We ran PET-OMAD-S (machine-learned potential) on antifluorite Mg2Sn (Fm-3m) and found that its volume is 25 Å^3/atom. As measured, it has a volume of 25.73 Å³/atom (diffraction).
When rock-salt SnSe (Fm-3m, no. 225) is calculated with DFT-PBEsol, the Poisson's ratio (Hill) is 0.275, the longitudinal sound speed in the polycrystalline material is 3.983 km/s, the speed of sound (shear waves, polycrystal) is 2.220 km/s and the Debye temperature derived from elastic moduli is 247.8 K. Experimentally, SnSe (Pnma) has a Poisson's ratio of 0.37 (ultrasonic pulse echo), a transverse speed of sound of 1250 m/s (ultrasonic pulse echo) and a Debye temperature of 142 K (single crystal, 300 K, from elastic constants, from sound velocities along b, ultrasonic pulse-echo). Experimentally, SnSe (α, Pnma) has a longitudinal speed of sound of 2717 m/s, or 2.717 km/s.
We ran GFN1-xTB (tight binding) on ordered Sn0.5Ge0.25Si0.25 (P-4m2, no. 115) ((001) biaxial strain, ε_∥ = +3.6%, ε_⊥ = 0) and found that its strain energy per atom is 29.98 meV per atom and its average in-plane stress (σ_xx + σ_yy)/2 (tensile > 0) is 4.428 GPa.
We ran DFT-PBE on zinc-blende GaP (F-43m, no. 216) and found that its volume is 21 Å^3/atom. Experimentally, it has a volume of 20.24 Å³/atom (diffraction).
We ran DFT-r2SCAN on ZrRuPtSi2 (I-4m2) and found that its ab-plane ρ × λ is 16.72 10⁻¹⁶ Ω m², its ρ_0λ along c is 9.583 10⁻¹⁶ Ω m², its Poisson's ratio (Hill) is 0.287, its longitudinal sound speed in the polycrystalline material is 6.021 km/s, its speed of sound (shear waves, polycrystal) is 3.289 km/s and its Debye temperature derived from elastic moduli is 437.4 K.
When TaTiC2 (R3m, no. 160) is calculated with DFT-PBEsol, the crystallographic density D_x is 7.883 g cm⁻³, the average distance from each atom to its closest neighbor is 2.045 angstrom, the cell length a is 3.355 angstrom, the c lattice constant is 16.39 angstrom and the average distance from the Ti site to its 4 nearest neighbors is 2.046 angstrom.
We ran DFT (LDA) on L21 TiCu2Al and found that its volume is 13 Å^3/atom. Experimentally, it has a volume of 13.66 Å³/atom (diffraction).
We ran DFT-PBEsol on AgCd (Pm-3m, no. 221) (+1.2% uniaxial deformation along [111]) and found that its calculated bandgap energy is 0.0 eV. In the lab, unstrained AgCd (Pm-3m) shows a band gap of 0 eV (metallic, no gap).
When HfOS (P213, no. 198) is calculated with DFT-PBEsol, the orientationally averaged effective hole mass (harmonic average) is 0.583 m_0, the G_Hill is 61.75 GPa, the Young's modulus (Voigt–Reuss–Hill average) is 163.4 GPa, the C11 is 232.5 GPa and the C12 is 115.1 GPa.
When ScInAlN3 (P3m1, no. 156) (uniaxial ε_[0001] = +3%, ε_⊥ = 0) is calculated with HSE03, the calculated lowest direct band-gap energy E_dir is 3.096 eV.
When YGa2 (P6/mmm, no. 191) is calculated with PET-OMAD-S (machine-learned potential), the C44 is 52.55 GPa, the Poisson's ratio (Hill) is 0.203, the longitudinal sound speed in the polycrystalline material is 4.813 km/s, the speed of sound (shear waves, polycrystal) is 2.938 km/s and the Debye temperature derived from elastic moduli is 354.8 K.
When TiTaMo2 (P4mm, no. 99) is calculated with EAM (force field) (remark: without LO-TO splitting), the highest Γ-point phonon frequency is 258 cm^-1.